Computed values

Y₂Ti₂O₅S₂ (YTOS) in I4/mmm by HSE06 with spin–orbit coupling → intrinsic a-axis thermopower at 900 K -228 μV/K
TiFe₄Al₈ in I4/mmm by r2SCAN with spin–orbit coupling → orbital magnetic moment of titanium with spins along c -0.019 μB, orbital magnetic moment of iron with spins along c 0.041 μB, μ_orb of Ti (spins ∥ a) -0.021 μB, μ_orb of Fe (spins ∥ a) 0.042 μB
Li₁₀AuN₃ in P-6m2 by r2SCAN → V_zz(Au) 2.16 ×10²¹ V/m², EFG asymmetry parameter η at the Au site 0.00, magnitude of the Au quadrupole coupling constant 28.6 MHz, highest nuclear quadrupole resonance frequency of gold 14.3 MHz
RuIrO₄ in Cmmm by r2SCAN → Weiss constant θ 130 K
LaCo₂Cu in R3m by r2SCAN with spin–orbit coupling → magneto-crystalline anisotropy energy density K_MCA -0.93 MJ/m³, MCA energy -0.21 meV per magnetic atom
CsCeCrO₄ in Imma by r2SCAN with spin–orbit coupling → magneto-crystalline anisotropy energy density K_MCA 0.017 MJ/m³, MCA energy 0.012 meV per magnetic atom
columbite magnesium niobate, Cl-for-O substitution (Cl_O), defect on 8d at 0.08, 0.12, 0.59, under the growth conditions where it forms most easily by r2SCAN with HSE06 band edges (remark: further charges may be stable) → formation energy with the Fermi level at midgap 0.57 eV
delafossite LaCuO₂ in R-3m, holes by HSE06 with spin–orbit coupling → Seebeck coefficient α for a doping density of 1e+18/cm³ at 600 K 842 μV/K, Seebeck coefficient α for a doping density of 1e+19/cm³ at 600 K 643 μV/K, Seebeck coefficient α for a doping density of 1e+20/cm³ at 600 K 445 μV/K, Seebeck coefficient α for a doping density of 1e+21/cm³ at 600 K 247 μV/K
rhombohedral lanthanum aluminate in R-3c, vacancy-Ca pair (V_Al–Ca_La) by HSE06 (remark: the host may rearrange around Ca_La–v_Al(0); a level of Ca_La–v_Al may be missing) → metastable acceptor ionization energy (0/1-) 1.52 eV, metastable charge-state transition level (0/1-) under the CBM 3.95 eV
CrRh4Ir in Cmmm, 193Ir Mössbauer spectrum by r2SCAN → quadrupole splitting ΔE_Q of Ir -0.99 mm/s, V_zz(Ir) -6.31 ×10²¹ V/m², EFG asymmetry parameter η at the Ir site 0.34
SrAuScSe3 in P21/m by r2SCAN → V_zz(Au) 17.3 ×10²¹ V/m², EFG asymmetry parameter η at the Au site 0.08
Ag₂BeSnSe₄ in I-4, Cr-for-Sn substitution (Cr_Sn) by HSE06 → acceptor ionization energy (0/1-) 0.69 eV, charge-state transition level (0/1-) under the CBM 0.74 eV
Na4OsN3 in Cc, 189Os Mössbauer spectrum by r2SCAN → Mössbauer quadrupole coupling of osmium 28.45 mm/s, V_zz(Os) 39.9 ×10²¹ V/m², EFG asymmetry parameter η at the Os site 0.29
Cs₂NiI₄ in P4/mmm by HSE06 → calculated direct band gap 2.12 eV, calculated band gap with SOC 2.06 eV
MgIr₃Al₂ in P4/mmm by r2SCAN → a* -1
Ca8RhAu2 in C2/m, 197Au Mössbauer spectrum by r2SCAN → quadrupole splitting ΔE_Q of Au -0.28 mm/s, V_zz(Au) -2.52 ×10²¹ V/m², EFG asymmetry parameter η at the Au site 0.46
TaFe₉Al₂ in P4/mmm by r2SCAN with spin–orbit coupling → orbital magnetic moment of tantalum with spins along c -0.034 μB
Mg₇Ir₂Au₂ in P-1, recoil-free γ-ray resonance absorption by gold-197 by r2SCAN → quadrupole splitting ΔE_Q of Au -2.48 mm/s, V_zz(Au) -22.7 ×10²¹ V/m², EFG asymmetry parameter η at the Au site 0.40
Ru2PdPt9 in P4/mmm by r2SCAN with spin–orbit coupling → μ_orb of Ru (spins ∥ a) 0.097 μB, orbital magnetic moment of ruthenium with spins along c 0.094 μB
Fe₄Ni₅Rh₂ in P-1 by r2SCAN with spin–orbit coupling → m_orb(Rh) for M ∥ [−0.53 1 −0.48] 0.052 μB, m_orb(Rh) for M ∥ [1 0.53 0.08] 0.046 μB
Sc₃MnAl₃Ge₂ in P-62m by r2SCAN with spin–orbit coupling → magneto-crystalline anisotropy energy density K_MCA -0.031 MJ/m³, MCA energy -0.031 meV per magnetic atom
Y₄Cu₃Al in Pmm2 by r2SCAN → distance to the convex hull 42 meV/atom, cohesive energy per atom 4.23 eV atom⁻¹, density of states at the Fermi level 0.78 per eV per atom, γ_band 14.80 mJ/(mol K²)
Cs₂UMo₃O₁₂ in P2/c by r2SCAN+U → spin contribution to the total magnetic moment with SOC 1.99 μB per formula unit
SrBi₂O₄ in C2/m, Ni-for-Bi substitution (Ni_Bi), Wyck. 4i, x/a = 0.42, y/b = 0, z/c = 0.73 by r2SCAN+rVV10 with HSE06 band edges (remark: further charges may be stable) → classical barrier for nonradiative hole capture in charge state -1 0.39 eV
LaRuSbO₆ in P312 by r2SCAN → distance to the convex hull 33 meV/atom
Ag6W3O8(TeO3)4 in C2/c, Mn on Te's site, site 8f at 0.08 0.36 0.04, in equilibrium with the phases into which the crystal would decompose by r2SCAN with HSE06 band edges → charge-state +3 formation energy (E_F at the VB maximum) 0.37 eV, charge-state +2 formation energy (E_F at the VB maximum) 0.70 eV, charge-state +1 formation energy (E_F at the VB maximum) 1.41 eV, charge-state 0 formation energy (E_F at the VB maximum) 2.22 eV, charge-state -1 formation energy (E_F at the VB maximum) 4.02 eV
GdIrCu in Imma by r2SCAN → magnitude of the Ir quadrupole coupling constant 619 MHz, highest nuclear quadrupole resonance frequency of iridium 324 MHz
ZnCrO₃ in C2/c by r2SCAN with spin–orbit coupling → magneto-crystalline anisotropy energy density K_MCA 0.018 MJ/m³, MCA energy 0.0058 meV per magnetic atom
CuInTe₂ (copper indium telluride) in I-42d, lattice parameters and atomic positions from r2SCAN+rVV10 by G₀W₀@HSE06 → calculated band gap 1.23 eV; vs experimental value: band gap = 1.0 eV
Mg₄MoPt₁₅ in P4/mmm by r2SCAN → V_zz(Mo) 0.83 ×10²¹ V/m², magnitude of the Mo quadrupole coupling constant 0.441 MHz, highest nuclear quadrupole resonance frequency of molybdenum 0.132 MHz
FeNi₃ in Pmmm by r2SCAN with spin–orbit coupling → magneto-crystalline anisotropy energy density K_MCA 0.44 MJ/m³, MCA energy 0.030 meV per magnetic atom, anisotropy field B_a 0.83 T, magnetic hardness parameter κ 0.55, BH_max limit 364 kJ/m³; vs experimental value: FeNi3 (Pm-3m): magnetic anisotropy constant = -0.0025 MJ/m³ (slowly cooled, ordered)
CaIrF₆ in Fm-3m by r2SCAN → magnitude of m_s(Ir) with SOC 0.00 μB, spin contribution to the total magnetic moment with SOC 0.01 μB per formula unit